DFT results

Within DFT (LDA), BaAlGeH (space group No. 156) is found to have a calculated minimum direct energy gap of 1.200 eV.
As measured, C6N12O16 (P21/c) has a volume of 12.14 Å³/atom (298 K, diffraction). C<sub>6</sub>N<sub>12</sub>O<sub>16</sub> (space group No. 14) was studied in r2SCAN+D3(BJ)-ATM, where its volume equals 11.8 Å3/atom.
Cd6S2Se3Te (space group Cm) (+0.8% biaxial strain in the (001) plane) was studied in Stillinger-Weber (force field), where its elastic strain energy equals 1.099 meV per atom and its average in-plane normal stress (+ tensile, − compressive) equals 0.796 GPa.
When Pt2Si (I4/mmm) is measured, the formation enthalpy is -213.4 kJ/mol. Within DFT-PBEsol, Pt<sub>2</sub>Si (space group No. 225) is found to have a ΔH<sub>f</sub> of -0.73 eV/atom.
Within r2SCAN+rVV10, ScCrW<sub>4</sub> (space group No. 8) (at 6 GPa) is found to have a density of states within about 0.2 eV of the Fermi energy of 0.657 states/eV per atom.
Within MS-PBEl, Ir<sub>2</sub>PtNi (space group No. 63) (remark: doubtful: it includes the strain energy of another functional's geometry) is found to have a ΔH<sub>f</sub> of 0.10 eV/atom.
Within DFT-HSE06, Ba2SbSiAs (space group P21/m) (remark: doubtful) is found to have a density of states within about 0.2 eV of the Fermi energy of 0.120 states/eV per atom.
MnFe5In4 (space group P4/mmm) was studied in DFT-HSE06, where its calculated bandgap energy equals 0.00 eV.
Within PET-OMat-S (machine-learned potential), NaGeP (space group R3m) is found to have a bulk modulus B of 38 GPa.
Pt<sub>3</sub>Ni<sub>3</sub>GeSi<sub>5</sub> (space group No. 99) was studied in DFT-PBEsol, where its density of states within about 0.4 eV of the Fermi energy equals 0.286 states/eV per atom, its Hill-averaged shear modulus G<sub>H</sub> equals 63.71 GPa, its polycrystalline Young's modulus (Hill) equals 171.6 GPa, its single-crystal elastic constant C11 equals 207.8 GPa, its single-crystal elastic constant C12 equals 174.6 GPa and its single-crystal elastic constant C13 equals 140.4 GPa.
As measured, CO2 (Pa-3) has a volume of 14.82 Å³/atom (150 K, diffraction). Within rev-vdW-DF2, CO<sub>2</sub> (space group No. 136) is found to have a volume of 14.2 Å3/atom.
ordered Cd<sub>0.625</sub>Hg<sub>0.375</sub>S (space group No. 156) (-1.6% biaxial strain in the (11-20) plane) was studied in DFT-r2SCAN, where its volume equals 25.4 Å3/atom.
Pd<sub>2</sub>AlPb<sub>3</sub> (space group No. 42) was studied in optB88-vdW (remark: doubtful: it includes the strain energy of another functional's geometry), where its ΔH<sub>f</sub> equals -0.19 eV/atom.
Within DFT-PBEsol, AgCu<sub>3</sub>Zn<sub>4</sub> (space group No. 123) (+1.5% uniaxial strain along [001]) is found to have a density of states within about 0.2 eV of the Fermi energy of 0.261 states/eV per atom.
Within DFT-HSE06, In<sub>5</sub>As<sub>3</sub>S<sub>3</sub> (space group No. 25) (+2.4% biaxial strain in the (010) plane) is found to have a maximum distance from S to its first-shell neighbors of 2.584 Å and a perpendicular strain ε<sub>⊥</sub> along the (010) normal of -1.000 %.
Within DFT-r2SCAN, Sc<sub>3</sub>SnP<sub>2</sub> (space group No. 194) is found to have a density of states within about 0.4 eV of the Fermi energy of 0.263 states/eV per atom, a Hill-averaged shear modulus G<sub>H</sub> of 56.82 GPa, a polycrystalline Young's modulus (Hill) of 139.8 GPa, a single-crystal elastic constant C11 of 150.9 GPa, a single-crystal elastic constant C12 of 47.32 GPa and a single-crystal elastic constant C13 of 55.54 GPa.
Within DFT-r2SCAN, CaTeO<sub>3</sub> (space group No. 14) (on the lattice of SrTeO3) is found to have a calculated minimum direct energy gap of 4.291 eV.
AgTaO<sub>3</sub> (space group No. 12) was studied in HSE06+BSE, where its binding energy E<sub>b</sub> of the lowest-energy direct exciton equals 0.591 eV and its refractive index at 589 nm including excitonic effects equals 2.255.
Within DFT-r2SCAN, Mg5B3O9F (space group Cm) is found to have a harmonic mean of the directional hole effective masses of 3.835 m_0.
PtPdNi<sub>2</sub>SiGe<sub>3</sub> (space group No. 6) (-1.6% uniaxial strain along [001]) was studied in optB88-vdW, where its calculated bandgap energy equals 0.00 eV.
Within HSE12s, Y<sub>5</sub>ScNi<sub>2</sub>Zn<sub>4</sub> (space group No. 12) (+3% biaxial strain in the (001) plane) is found to have a density of states within about 0.4 eV of the Fermi energy of 0.559 states/eV per atom, an elastic strain energy of 14.21 meV per atom and an average in-plane normal stress (+ tensile, − compressive) of 3.467 GPa.
CuMo<sub>8</sub> (space group No. 139) (+1.5% uniaxial strain along [110]) was studied in DFT-PBEsol, where its density of states within about 0.2 eV of the Fermi energy equals 0.781 states/eV per atom, its elastic strain energy equals 2.271 meV per atom and its tension-positive uniaxial stress equals 3.335 GPa.
Ag<sub>2</sub>CdSiS<sub>3</sub>Te (space group No. 8) (+0.8% biaxial strain in the (001) plane) was studied in PET-MAD-S 1.6 (machine-learned potential), where its elastic strain energy equals 0.471 meV per atom and its average in-plane normal stress (+ tensile, − compressive) equals 0.409 GPa.
ZnSiSbP (space group No. 24) was studied in DFT-HSE06, where its ΔH<sub>f</sub> equals -0.13 eV/atom.
Within DFT-PBEsol, CoNi4 (space group I4/m) is found to have a density of states within about 0.2 eV of the Fermi energy of 1.319 states/eV per atom, a spin polarization ratio near the Fermi energy of -74.78 % and a max. atomic spin moment m<sub>s</sub> of 1.708 μB.
Within SCAN, a 2D slab of ScAlCl<sub>6</sub> (remark: doubtful) is found to have a harmonic mean of the directional hole effective masses of 1.000 m_0.
Within DFT-r2SCAN, Pb<sub>4</sub>CdSeTe<sub>4</sub> (space group No. 139) is found to have a volume of 33.0 Å3/atom.
Experiment gives unstrained ZrO2 (monoclinic, P21/c) a smallest direct gap of 5.3 eV (electron energy loss spectroscopy). antipolar orthorhombic ZrO<sub>2</sub> (+3% shear strain between [010] and [001]) was studied in GW (G0W0 from r2SCAN), where its calculated minimum direct energy gap equals 5.424 eV.
Within DFT-PBEsol, HfPd8 (space group I4/mmm) is found to have a ΔH<sub>f</sub> of -0.45 eV/atom.
W2Pt3 (space group I4/mmm) was studied in DFT-r2SCAN, where its volume equals 15.4 Å3/atom.
Within DFT-PBEsol, GePb<sub>4</sub>C<sub>4</sub>Sn (space group No. 82) is found to have a ΔH<sub>f</sub> of 1.17 eV/atom.
Within DFT (LDA), Fe<sub>5</sub>Al<sub>3</sub> (space group No. 229) (+2% biaxial strain in the (001) plane, other dimensions held) is found to have an elastic strain energy of 13.00 meV per atom and an average in-plane normal stress (+ tensile, − compressive) of 9.072 GPa.